As measured, Cs1 Gd1 Hg1 Se3 (Cmcm) has a volume of 31.44 Å³/atom (153 K, diffraction).
Task: estimate the PBE+D3 result for Cs1 Gd1 Hg1 Se3 (Cmcm).
Answer: volume per atom 31.1 Å3/atom

In experiments on MoSe2 (P63/mmc), the C11 is 191 GPa (single crystal, micro-Brillouin light scattering) and the C12 is 49 GPa (single crystal, micro-Brillouin light scattering).
Task: estimate the optB86b-vdW result for 2H-MoSe2 (P63/mmc).
Answer: effective isotropic shear modulus μ 34.4 GPa, aggregate Young's modulus 83.3 GPa, Poisson's ratio (polycrystalline average) 0.213, elastic stiffness coefficient c$_{11}$ 177 GPa, elastic stiffness coefficient c$_{12}$ 42.1 GPa and elastic stiffness coefficient c$_{13}$ 11.6 GPa

Q: What does r2SCAN+rVV10 give for Ga1 Mo4 S8 (F$\bar{4}$3m)?
A: The local spin moment on Mo is 0.18 μ_B.

In the lab, Ni3TeO6 (R3) shows a band gap of 2.6 eV (single crystal, optical transmittance).
Task: estimate the HSE06 result for nickel orthotellurate (R3) (geometry optimized at the r²SCAN+U level).
Answer: computed E$_{gap}$ 3.37 eV

Experimentally, Sr2MgSi2O7 (P-421m) has a = 8.01, c = 5.164 Å (powder X-ray diffraction).
Q: What does B3LYP give for Sr-åkermanite (Sr2MgSi2O7) (P-421m)?
A: The lattice parameter along the a axis is 8.067 angstrom and the c lattice constant is 5.222 angstrom.

Measurements on IrS2 (Pnma) find a formation enthalpy of -33 kcal/mol (298 K).
Q: What does optB88-vdW give for iridium(IV) sulfide (Pnma)?
A: The E$_f$ is -0.48 eV/atom.

As measured, B1 Li2 Pd3 (P4332) has a volume of 12.83 Å³/atom (diffraction).
Q: What does PBE+D3 give for B1 Li2 Pd3 (P4$_3$32)?
A: The volume per atom is 12.6 Å3/atom.

Measurements on NiS (R3m) find a volume of 14.02 Å³/atom (diffraction).
Task: estimate the PBE0 result for β-nickel monosulfide.
Answer: volume per atom 14.8 Å3/atom

Q: What does PBEsol give for Sr2Co2O5 (Ima2)?
A: The E$_f$ is -1.86 eV/atom.

Task: estimate the rev-vdW-DF2 result for ZnSO4·7H2O (P212121).
Answer: lattice parameter along the a axis 6.703 angstrom, lattice parameter b 11.858 angstrom and c lattice constant 12.011 angstrom

In experiments on SiI4 (Pa-3), the formation enthalpy is -45.3 kcal/mol, or -0.393 eV/atom (298 K).
Task: estimate the optB86b-vdW result for SiI4 (Pa-3).
Answer: E$_f$ -0.32 eV/atom

Task: estimate the G0W0 from HSE06 result for bismuth oxyselenide (I4/mmm) (r2SCAN-optimized structure).
Answer: computed minimum vertical gap between the valence and conduction bands 2.32 eV

Task: estimate the r2SCAN result for PrScO3 (Pnma).
Answer: ε$_∞$ 4.56

Task: estimate the r2SCAN+U result for neodymium orthoferrite perovskite (remark: in its own antiferromagnetic order; 4f moments left out).
Answer: net magnetic moment μ 0.00 μB per atom

Q: What does PBE+D3 give for B19 TiPd?
A: The E$_f$ is -0.56 eV/atom.

In experiments on La4Ni3O10 (Cmce), a = 5.413, b = 27.96, c = 5.462 Å (diffraction, on the paper's own axes).
Q: What does LDA give for orthorhombic La4310 (Cmce)?
A: The lattice parameter along the a axis is 5.313 angstrom, the lattice parameter b is 27.234 angstrom and the c lattice constant is 5.324 angstrom.